orthorhombic AlIn2N3 (space group Imm2), (010) slab, 10.2 Å slab by DFT (PBEsol) => CBM depth below vacuum 4.48 eV
tetragonal gadolinium oxyselenide (space group I4/mmm), (101) slab, 3.6 Å slab by DFT (PBEsol) => CBM depth below vacuum 2.36 eV
t-zirconia, (100) slab, 9.0 Å slab by LAK => CBM depth below vacuum 1.87 eV [experiment: ZrO2 (phase not stated): electron affinity 2.4 eV]
Sb4Se3Te3, freestanding sheet by DFT (LDA) (remark: doubtful) => CBM depth below vacuum 4.53 eV
2H-MoTe2 (space group P63/mmc), sheet, 2 layers by DFT (PBEsol) => CBM depth below vacuum 3.93 eV [experiment: MoTe2 (P63/mmc): electron affinity 4.14 eV (film, 5.6 nm, UPS valence edge combined with the Tauc gap)]
B3 aluminum phosphide, (110) slab, 17.4 Å slab by DFT (r2SCAN) => CBM depth below vacuum 4.43 eV
B1 cesium iodide, (001) slab, 11.5 Å slab by DFT (PBEsol) => CBM depth below vacuum 1.53 eV [experiment: CsI (Pm-3m): electron affinity 0.1 eV]
Al4AsSb3 (space group R3m), (11-20) surface, 6.4 Å film by DFT (r2SCAN) => CBM depth below vacuum 4.88 eV
Pt4Se5S3, freestanding sheet by optB88-vdW (remark: doubtful) => CBM depth below vacuum 4.60 eV
In4TeSeS2 (space group Pm), sheet, 1 layer by r2SCAN+D4 (remark: doubtful) => CBM depth below vacuum 4.07 eV
monoclinic indium monoselenide (space group C2/m), freestanding sheet, 3-layer by r2SCAN+rVV10 => CBM depth below vacuum 3.96 eV [experiment: InSe (layered, R3m): electron affinity 4.45 eV (few layers)]
TeO2 (space group P212121), (010) surface, 9.9 Å film by DFT (PBE) => CBM depth below vacuum 2.21 eV
orthorhombic zirconium titanate (space group Pmma), (100) slab, 3.9 Å slab by DFT (PBEsol) => CBM depth below vacuum 4.24 eV
monoclinic SnBaS2 (space group P21/c), (010) slab, 18.0 Å slab by DFT (r2SCAN) => CBM depth below vacuum 1.76 eV
rhombohedral Sb2SSeTe (space group R3m), freestanding sheet, 3-layer by r2SCAN+rVV10 (remark: doubtful) => CBM depth below vacuum 5.37 eV
trigonal Al2ScGa3N6 (space group P31m), (10-10) slab, 4.8 Å slab by DFT (PBE) => CBM depth below vacuum 3.86 eV